compound & symmetry & system & theory & remark & top zone-centre optical mode [cm⁻¹] & expt. \\
\hline
orthorhombic Li4PRb2Sb & #25 & - & optPBE-vdW & without LO-TO splitting & 446 & - \\
tetragonal CoScZnZr & #99 & strained +1.5% in shear between [001] and [100] & GGA-PBEsol & without LO-TO splitting & 239 & - \\
trigonal C5GeSi6 & #157 & strained +1.5% in shear between [1-100] and [0001] & GGA-PBEsol & without LO-TO splitting & 805 & - \\
monoclinic Sb2SeTe2 & #11 & - & r2SCAN meta-GGA & without LO-TO splitting & 186 & Sb2SeTe2 (rhombohedral tetradymite-type, R-3m): highest zone-centre phonon 168 cm⁻¹ (300 K, polarised micro-Raman) \\
AuLiCu2 & P4/mmm & - & PET-OMAD-S (machine-learned potential) & without LO-TO splitting & 418 & - \\
rhombohedral Ba2LaO6Ru & #148 & -1% uniaxial deformation along [0001] & PET-OMat-S+D3(BJ) (machine-learned potential) & not the ground state; without LO-TO splitting & 722 & - \\
NbCuNi6 & Cmmm & - & PET-OMAD-S (machine-learned potential) & without LO-TO splitting & 274 & - \\
orthorhombic Al2Ir & #47 & - & r2SCAN meta-GGA & without LO-TO splitting & 425 & - \\
hexagonal LaPPt & #187 & - & PET-OMAD-S (machine-learned potential) & without LO-TO splitting & 278 & - \\
orthorhombic PbSnTe3Zn & #44 & in the PbCdSnTe3 lattice & r2SCAN meta-GGA & without LO-TO splitting & 140 & - \\
monoclinic CaIn2OS3 & #8 & - & GGA-PBEsol & without LO-TO splitting & 457 & - \\
orthorhombic CaGaLuSi & #38 & - & PET-MAD-S 1.6 (machine-learned potential) & without LO-TO splitting & 280 & - \\
orthorhombic Hg4SSe4Zn & #44 & - & PET-MAD-S 1.6 (machine-learned potential) & without LO-TO splitting & 250 & - \\
CsY2TlSe4 & P-6m2 & - & rVV10+SOC & without LO-TO splitting & 218 & - \\
rhombohedral MgPb3Se2Te2 & #160 & +2% isotropic strain within the (10-10) plane & GFN1-xTB (tight binding) & without LO-TO splitting & 234 & - \\
trigonal AcO6ScTe & #149 & uniaxially strained by +2% along [0001], zero transverse strain & HSE06 hybrid DFT & without LO-TO splitting & 708 & - \\
orthorhombic Mg3Se4Zn & #38 & - & GGA-PBEsol & without LO-TO splitting & 318 & - \\
rhombohedral GaLiSSe & #160 & - & rVV10 & without LO-TO splitting & 404 & - \\
orthorhombic Ge2MoSi2W & #38 & - & PET-OMat-S (machine-learned potential) & without LO-TO splitting & 352 & - \\
Zr5TaAu2 & P-4m2 & - & PET-OMat-S (machine-learned potential) & without LO-TO splitting & 236 & - \\
orthorhombic NiY & #63 & - & MACE-MPA-0 (machine-learned potential) & without LO-TO splitting & 168 & - \\
monoclinic Ca2InO6Sb & #12 & - & MACE-MPA-0 (machine-learned potential) & without LO-TO splitting & 700 & - \\
trigonal Ga2Ni2Pb & #164 & - & HSE06 hybrid DFT & without LO-TO splitting & 249 & - \\
monoclinic Au2SeTe2 & #12 & - & PET-MAD-S 1.6 (machine-learned potential) & without LO-TO splitting & 126 & - \\